| Formula | Symmetry | System | Functional | Remark | Result | experiment |
|---|---|---|---|---|---|---|
| ε-Ti<sub>2</sub>N | - | - | PBEsol | - | volume 12.0 Å³/atom | volume = 12.37 Å³/atom (diffraction) |
| GaB2P2Sb | P3m1 | - | PBEsol+D3 | - | volume 16.4 Å³/atom | - |
| CsCuC<sub>2</sub> | P4/mmm | - | SevenNet-l3i5 (machine-learned potential) | - | bulk modulus 30 GPa | - |
| LaAuGa6 | P4/mmm | - | PBEsol | - | lowest optical phonon at the zone centre (negative if imaginary) 45.63 cm⁻¹; resistivity from phonons at 300 K (in the basal plane) 16.15 μΩ cm; resistivity from phonons at 300 K (along c) 34.07 μΩ cm; electron-phonon coupling constant λ 0.324; electrons' mean free path at 300 K 11.98 nm | - |
| MgGeN<sub>2</sub> | R-3m | - | r2SCAN | - | density 5.518 g/cm³; mean distance to the nearest neighbour 2.075 Å; mean distance from Ge to its 2 nearest neighbours 2.037 Å | MgGeN2 (Pna21): density = 4.41 g/cm³ (X-ray density, X-ray powder diffraction) |
| LiYPtSi | F-43m | - | HSE06 | without LO-TO splitting | top optical phonon 350 cm-1 | - |
| YAgSe<sub>2</sub> | P2/m | using the YAgS<sub>2</sub> cell parameters | r2SCAN | - | mean distance to the nearest neighbour 2.604 Å; mean distance from the Se site to its 5 nearest neighbours 2.716 Å | - |
| K2MgGeTe4 | I-42m | - | PET-OMAD-S (machine-learned potential) | - | shear modulus (Hill average) 10.80 GPa; Young's modulus (Hill average) 27.25 GPa; elastic constant C11 31.74 GPa; elastic constant C12 11.33 GPa; elastic constant C13 9.86 GPa; elastic constant C33 48.07 GPa | - |
| Cs<sub>2</sub>KIrH<sub>6</sub> | Fm-3m | - | r²SCAN+rVV10 | - | calculated band gap 3.07 eV | - |
| triclinic RbLi2BiBr3Cl3 | #1 | - | r2SCAN | - | mean electronic relative permittivity 2.927; long-wavelength refractive index (mean over directions) 1.711 | - |
| CrCo<sub>2</sub>Ni<sub>2</sub> | C2/m | - | r2SCAN | doubtful | mean distance from Co to its 12 nearest neighbours 2.495 Å; mean distance from Ni to its 12 nearest neighbours 2.498 Å | - |
| InAl<sub>3</sub>P<sub>3</sub>As | Amm2 | under 2 GPa pressure | DD-RSH-CAM | - | calculated band gap 1.56 eV | - |
| Sr<sub>2</sub>ZnAl<sub>7</sub> | P-4m2 | - | LDA | - | energy of formation -0.26 eV/atom | - |
| MgCu<sub>4</sub>S<sub>3</sub>Te<sub>2</sub> | R3m | - | HSEsol | - | calculated band gap 0.00 eV | - |
| CaZnSSe | Pmm2 | - | PBEsol | - | volume 25.9 Å³/atom | - |
| L12 Fe<sub>3</sub>Ga | Pm-3m | (001) plane strained biaxially by -1% | HSE03 | - | volume 13.1 Å³/atom | unstrained Fe3Ga (Pm-3m): volume = 12.67 Å³/atom (diffraction) |